DFT results

| Compound | Symmetry | System | experiment | Method | Remark | Result |
|---|---|---|---|---|---|---|
| rhombohedral AgAlAu₄Zn₂ | #166 | - | - | r2SCAN meta-GGA | - | lattice constant a 4.489 Å; lattice constant c 22.34 Å |
| monoclinic AlIn₂Sb₃(010) | #8 | 8.6 Å film | - | r2SCAN meta-GGA | doubtful: it includes the strain energy of another functional's geometry | surface energy 0.4 J/m2 |
| tetragonal Ag₅Pt₃ | #123 | neutral vacant silver site (site 1 of 3), 32-atom cell, Pt-rich | - | DFT-LDA | doubtful: it includes the strain energy of another functional's geometry | formation energy 1.4 eV |
| orthorhombic N₃Sc₂Y(100) | #59 | 9.7 Å film | - | BEEF-vdW | - | electron affinity 2.7 eV |
| wurtzite-derived N₂SiZn | - | cobalt at the zinc position, 1 in 8 | - | HSE06 hybrid DFT | - | lattice constant a 5.239 Å; lattice constant b 6.269 Å; lattice constant c 5.016 Å; mean distance from the doped site to its 4 nearest neighbours 2.049 Å; change in volume per atom 0.010 % |
| Ru2PtAg | Cm | neutral Ru-on-Pt antisite, 36-atom cell | - | r²SCAN+D3(BJ) | - | density of states within about 0.4 eV of the Fermi level 0.843 states/eV per atom |
| SrScIn | P4/nmm | (100) surface, 4.9 Å film | - | r²SCAN+SOC | - | ionization potential 2.5 eV |
| Ba4Ag2N | P21/m | - | - | r2SCAN meta-GGA | - | lattice constant a 7.878 Å; lattice constant b 7.909 Å; lattice constant c 9.438 Å; density 4.612 g/cm³; mean distance to the nearest neighbour 2.754 Å; β of the conventional cell 107.4 ° |
| celestine (SrSO4) | Pnma | Se substituting for S, 12.5% Se | - | HSE06 hybrid DFT | - | theoretical widest gap near the Fermi level 7.125 eV; theoretical gap between filled and empty levels 7.125 eV |
| MnCr2S4 | P-1 | - | MnCr2S4 (Fd-3m): ordered moment = 4.7 μB (for Mn, at 4.2 K, by neutron diffraction) | HISS | - | theoretical widest gap near the Fermi level 2.123 eV; theoretical gap between filled and empty levels 2.123 eV; largest spin moment on one atom 4.384 μB |
| orthorhombic Br₂LiRb | #71 | - | - | HSE06 hybrid DFT | - | lattice constant a 4.328 Å; lattice constant b 7.591 Å; lattice constant c 15.64 Å; density 3.261 g/cm³; mean distance to the nearest neighbour 2.766 Å; shortest distance between two atoms 2.506 Å |
| FeCoNi3 | R3m | (11-20) surface, 4.9 Å film | - | DFT (PBEsol) | - | work function 4.5 eV |
| tetragonal Cu₃Pd(100) | #139 | 7.4 Å film | bulk Cu3Pd (Fm-3m): band gap = 0 eV (a metal, no gap) | HSE06 hybrid DFT | - | theoretical band gap 0.0 eV |
| cubic Cl₆PdTl₂(111) | #225 | 11.2 Å film | - | HSE06 hybrid DFT | - | theoretical band gap 2.5 eV |
| orthorhombic OS₂Sb₂(100) | #36 | 3.9 Å film | - | TASK | doubtful: the cells may differ in a second way, such as a distortion that only some of them made, so their differences needn't come from the stated change | ionization potential 5.7 eV |
| In3Ga3P2As4 | P1 | Si substituting for As (site 3 of 4), 1 in 8 | - | r2SCAN meta-GGA | - | lattice constant a 4.043 Å; lattice constant b 7.182 Å; lattice constant c 10.92 Å; mean distance from the doped site to its 4 nearest neighbours 2.506 Å; change in volume per atom -0.506 % |
| alpha-O₄Sr₂V | - | niobium at the vanadium position, 1 in 5 | - | HSE06 hybrid DFT | - | net spin moment of the cell 5 μB; largest spin moment on one atom 1.022 μB |
| tetragonal Ru₂Si₂Zr(100) | #139 | 4.1 Å film | - | HISS | - | density of states within about 0.2 eV of the Fermi level 0.683 states/eV per atom |
| cubic AuCu(110) | #221 | 10.8 Å film | - | rev-vdW-DF2 | - | density of states within about 0.2 eV of the Fermi level 0.347 states/eV per atom |
| trigonal MoTa₂(101̄0) | #164 | 11.9 Å film | - | vdW-DF3-opt1 | - | theoretical band gap 0.0 eV |
| cubic AuCuSi | #216 | neutral oxygen at an interstitial site, 24-atom cell, from the pure elements | - | DFT (PBEsol) | doubtful | formation energy -1.1 eV |
| tetragonal Al₄GePt(101) | #123 | 3.4 Å film | - | BLYP | - | density of states within about 0.2 eV of the Fermi level 0.290 states/eV per atom |
| CoRhAs2 | P21/m | (010) surface, 5.3 Å film | - | r²SCAN-L | doubtful: it includes the strain energy of another functional's geometry | surface energy 1.2 J/m2 |
| tetragonal SScZr(100) | #129 | 3.6 Å film | - | r²SCAN+SOC | doubtful: it includes the strain energy of another functional's geometry | surface energy 1.4 J/m2 |
| orthorhombic C₃GeSi₄(010) | #31 | 11.5 Å film | - | HSE06 hybrid DFT | - | work function 4.5 eV |
| Ir2Co2NiAl5 | - | (110) film, about 8 Å thick ({101} on the underlying tetragonal axes) | - | PBEsol+SOC | - | work function 4.5 eV |
| Rh4Pt5 | - | (110) film, about 12 Å thick ({100} on the underlying cubic axes), with Ni for the outermost Pt | - | HSE06 hybrid DFT | - | magnetic moment 1.0 μB/atom |
| MnFe2Ni3 | C2/m | (100) surface, 7.4 Å film | - | DFT (PBEsol) | - | theoretical band gap 0.0 eV |
| orthorhombic Cs₂HfLi₂Se₄ | #21 | neutral lithium-on-hafnium antisite defect, 36-atom cell | - | HSE06 hybrid DFT | - | theoretical widest gap near the Fermi level 1.926 eV; theoretical gap between filled and empty levels 0.774 eV; net spin moment of the cell 3 μB; largest spin moment on one atom 0.546 μB |
| La5Ir2Zn5 | C2/m | (100) surface, 17.2 Å film | - | DFT (PBEsol) | - | work function 2.7 eV |
| orthorhombic Al₃La₂Zn₅ | #21 | silicon at the aluminum position (5-fold site), 1 in 9 | - | DFT (PBEsol) | - | density of states within about 0.4 eV of the Fermi level 0.417 states/eV per atom |
| rhombohedral AsCl₆LiNaRb | #146 | - | - | SevenNet-l3i5+D3(BJ) (machine-learned potential) | - | bulk modulus 14 GPa |